Calculated properties

Pt₂Pb₃ (P3̄m1) was studied in r2SCAN+rVV10, where its formation energy equals -0.13 eV/atom.

Within PBE, AcPt (Fm3̄m) is found to have a volume of 30.1 Å³/atom.

Within r2SCAN+U, LiLa₂FeO₆ (C2/m) is found to have a volume of 11.3 Å³/atom.

BaSrTi2O6 (I4mm) was studied in r2SCAN, where its volume equals 12.4 Å³/atom.

Within Quantum ESPRESSO (PBE, equivalent core), the H₂N–Si(NH)–Si–PH₂ dimer reconstruction is found to have a Si 2p shift of the right atom of 0.15 eV.

Experiment gives Li2TiO3 (C2/c) a formation enthalpy of -1671 kJ/mol (298.15 K, National Bureau of Standards selected value). Li₂TiO₃ (C2/m) was studied in r2SCAN+rVV10, where its formation energy equals -2.91 eV/atom.

CsTcO₄ (Pnma) was studied in r2SCAN, where its formation energy equals -1.87 eV/atom.

Si in Ge(001) at −1.5% strain under Sb at Δμ = −0.03 eV was studied in r2SCAN, where its surface energy equals 0.262 J/m², its clearing potential equals -0.808 eV, its mean surface stress equals 0.0145 N/m, its distance to a phase boundary equals 0.78 eV and its segregation energy equals 0.0431 eV.

20 µm of 3C-BN, doped to 2e15 cm⁻³ was studied in VASP (mBJ) (remark: an upper limit), where its log10 of the tunnelling current at breakdown equals -20 A/cm².

Within r2SCAN, ThCo₂B₂C (I4/mmm) is found to have a net magnetic moment of 0.00 μB/atom.

Rb5TeCl3 (P4/nmm) was studied in r2SCAN+rVV10, where its net magnetic moment equals 0.00 μB/atom.

Within r2SCAN, Nb3NiSi3 (Immm) is found to have a cohesive energy of 6.11 eV/atom and a states at Fermi level of 0.229 per eV per atom.

ZrPSe (P4/nmm) was studied in r2SCAN+rVV10, where its bulk modulus equals 55 GPa.

CdAl₂Se₂S₂ (C2) was studied in PBEsol, where its density equals 3.90 g/cm³.

The (110) surface of CaTmBC2 (I4mm) was studied in RPBE, where its adsorption energy of H by RPBE equals -0.13 eV.

P-doped ZnTe (10^20.3 cm⁻³) grown at 1000 °C with an anion share of 1 was studied in VASP (PBEsol), where its log10 of the holes per cm³ equals 20.30, its log10 of the compensating charge per cm³ equals 17.02 and its supersaturation equals 0.331 eV.